{"formula": "GdNiAl9", "sg": "P63/mmc", "xc": "PBE+U", "formation energy [eV/atom]": -0.2}
{"formula": "Ni2GeO4", "sg": "Fd-3m", "case": "-1.6% biaxial strain in the (001) plane", "xc": "PET-OMat-S (machine-learned potential)", "energy relative to the unstrained cell [meV/atom]": 4.629, "mean in-plane stress, positive in tension [GPa]": -4.647}
{"formula": "NaIF2", "sg": "R-3m", "xc": "GW (G0W0 from PBE)", "calculated band gap [eV]": 5.6}
{"formula": "CrNbMo₂C₂", "sg": "P3m1", "xc": "DFT-PBEsol", "volume [Å³/atom]": 12}
{"formula": "ScSbTe₃", "sg": "C2", "xc": "DFT (LDA)", "density [g/cm³]": 6.424, "mean distance to the nearest neighbour [Å]": 2.869, "lattice constant a [Å]": 10.65, "lattice constant b [Å]": 7.519, "lattice constant c [Å]": 7.397, "β of the conventional cell [°]": 106.5}
{"formula": "Pd₄Au₃Ag₂In₃", "sg": "P3̄m1", "xc": "PET-OMat-S (machine-learned potential)", "elastic constant C11 [GPa]": 168.2, "elastic constant C12 [GPa]": 98.31, "elastic constant C13 [GPa]": 78.54, "elastic constant C33 [GPa]": 173.2, "elastic constant C44 [GPa]": 13.96}
{"formula": "MnNBr", "sg": "P6̄m2", "case": "P = 4 GPa", "xc": "rVV10", "remark": "not the ground state", "change in volume [%]": -8.452}
{"formula": "ilmenite-type manganese metagermanate", "sg": "R3̄", "case": "P = 5 GPa", "xc": "DFT-PBEsol", "mean electron effective mass [m_e]": 0.33}
{"formula": "GeSiO4", "sg": "P21212", "case": "-1.2% biaxial strain in the (100) plane", "xc": "DFT-PBEsol", "longest distance from O to its first shell of neighbours [Å]": 1.935, "strain normal to the (100) plane [%]": 0.936}
{"formula": "Ti3W3Al2C4", "sg": "P3m1", "xc": "revPBE", "density of states within about 0.4 eV of the Fermi level [states/eV per atom]": 0.460}
{"formula": "CuS2", "sg": "Pnnm", "xc": "PBE+D3(BJ)", "density [g/cm³]": 4.434, "mean distance to the nearest neighbour [Å]": 2.155, "lattice constant a [Å]": 4.669, "lattice constant b [Å]": 5.775, "lattice constant c [Å]": 3.546, "shortest distance from Cu to another atom [Å]": 2.417, "experiment": "CuS2 (pyrite type, Pa-3): density 4.24 g/cm³"}
{"formula": "ordered GaSb₀.₅As₀.₅", "sg": "P3m1", "case": "+1% isotropic strain within the (0001) plane", "xc": "DFT-PBE", "calculated band gap [eV]": 0.0, "experiment": "unstrained GaSb0.5As0.5 (alloy, F-43m): band gap 0.81 eV"}
{"formula": "NaLiTa2O4", "sg": "P-3m1", "case": "-0.8% biaxial strain in the (0001) plane", "xc": "HSE06@PBE", "calculated band gap [eV]": 2.5}
{"formula": "Cd2AsI", "sg": "P3m1", "xc": "SevenNet-0 (machine-learned potential)", "remark": "without LO-TO splitting", "highest zone-center phonon frequency [cm-1]": 196}
{"formula": "Cu₂MnGeS₄", "sg": "Pmn2₁", "xc": "DFT-PBE", "longest distance from Cu to its first shell of neighbours [Å]": 2.328}
{"formula": "WMoGe₂Si₂", "sg": "Cm", "xc": "DFT (r2SCAN)", "lattice constant a [Å]": 8.643, "lattice constant b [Å]": 3.266, "lattice constant c [Å]": 6.530, "density [g/cm³]": 9.365, "mean distance to the nearest neighbour [Å]": 2.618, "β of the conventional cell [°]": 112.2}
{"formula": "Si₄GeC₃", "sg": "P4̄3m", "case": "+1% strain applied along the [111] axis", "xc": "DFT-PBE", "remark": "doubtful", "density of states within about 0.2 eV of the Fermi level [states/eV per atom]": 0.107}
{"formula": "Ag₂PdSn", "sg": "P3m1", "xc": "PET-OMat-S (machine-learned potential)", "lowest optical phonon at the zone centre (negative if imaginary) [cm⁻¹]": 48.49}
{"formula": "Al₂NP", "sg": "R3m", "case": "uniaxial [11̄00] strain of -3%, laterally clamped", "xc": "DFT-PBEsol", "mean distance to the nearest neighbour [Å]": 2.006, "shortest distance from P to its first shell of neighbours [Å]": 2.237, "longest distance from P to its first shell of neighbours [Å]": 2.328}
{"formula": "NbAs (niobium arsenide)", "sg": "I4₁md", "case": "-2.4% isotropic strain within the (001) plane", "xc": "DFT-PBE", "remark": "without LO-TO splitting", "highest zone-center phonon frequency [cm-1]": 276, "experiment": "unstrained NbAs (non-centrosymmetric body-centred tetragonal (NbAs type), I41md): highest zone-centre phonon 268.2 cm⁻¹ (single crystal, 300 K, polarized micro-Raman)"}
{"formula": "Mg3HgO4", "sg": "Cmmm", "xc": "DFT (LDA)", "mean electron effective mass [m_e]": 0.21}
{"formula": "Na₅CoSO₂", "sg": "P4/mmm", "xc": "MACE-MPA-0 (machine-learned potential)", "remark": "without LO-TO splitting", "highest zone-center phonon frequency [cm-1]": 657}
{"formula": "KBiO₂", "sg": "R3̄m", "xc": "PET-MAD-S 1.6 (machine-learned potential)", "volume [Å³/atom]": 17, "experiment": "KBiO2 (C2/c): volume 18.92 Å³/atom (diffraction)"}
{"formula": "H₄GaNF₄", "sg": "I4/mcm", "xc": "DFT (LDA)", "volume [Å³/atom]": 8}
{"formula": "ordered W₀.₇₅Mo₀.₂₅S₂", "sg": "P6̄m2", "case": "under biaxial strain of +2.25% in the (0001) plane, other dimensions fixed", "xc": "PBE+D3(BJ)", "hole mass (harmonic mean over directions) [m_e]": 0.617, "energy relative to the unstrained cell [meV/atom]": 15.36, "mean in-plane stress, positive in tension [GPa]": 6.205}
{"formula": "MoSSe", "sg": "P6̄m2", "case": "under biaxial strain of +2% in the (0001) plane, other dimensions fixed", "xc": "MACE-MPA-0+D3(BJ) (machine-learned potential)", "lowest optical phonon at the zone centre (negative if imaginary) [cm⁻¹]": 16.63}
{"formula": "ilmenite-type silver bismuthate", "case": "cell parameters taken from NaBiO₃", "xc": "DFT (r2SCAN)", "remark": "doubtful", "density of states within about 0.2 eV of the Fermi level [states/eV per atom]": 0.145}
{"formula": "ordered In₀.₂₅Al₀.₇₅As", "sg": "P4̄m2", "case": "cell parameters taken from GaAl₃As₄", "xc": "PET-OMAD-S (machine-learned potential)", "remark": "without LO-TO splitting", "highest zone-center phonon frequency [cm-1]": 391}
{"formula": "Pb₇Bi₄Se₁₃", "sg": "C2/m", "case": "+1% strain applied along the [100] axis", "xc": "DFT-PBEsol", "hole mass (harmonic mean over directions) [m_e]": 1.533, "energy relative to the unstrained cell [meV/atom]": 0.369, "uniaxial stress, positive in tension [GPa]": 0.425}
{"formula": "RbKDy₂S₄", "sg": "C2/m", "case": "-3% isotropic strain within the (001) plane", "xc": "DFT-PBE", "lattice constant a [Å]": 14.78, "lattice constant b [Å]": 3.954, "lattice constant c [Å]": 7.190, "density [g/cm³]": 4.628, "mean distance to the nearest neighbour [Å]": 2.845, "shortest distance from K to its first shell of neighbours [Å]": 3.156}
{"formula": "2H-tungsten diselenide", "case": "-4.5% strain applied along the [0001] axis", "xc": "PBE+D3(BJ)", "lowest optical phonon at the zone centre (negative if imaginary) [cm⁻¹]": 35.58, "mean electronic relative permittivity": 14.26, "long-wavelength refractive index (mean over directions)": 3.777, "experiment": "unstrained WSe2 (P63/mmc): refractive index 4.5 (at 589 nm, only one index listed)"}
{"formula": "Fe5Co2", "sg": "Fmmm", "case": "-1.2% biaxial strain in the (001) plane", "xc": "EAM (force field)", "energy relative to the unstrained cell [meV/atom]": 3.773, "mean in-plane stress, positive in tension [GPa]": -4.492}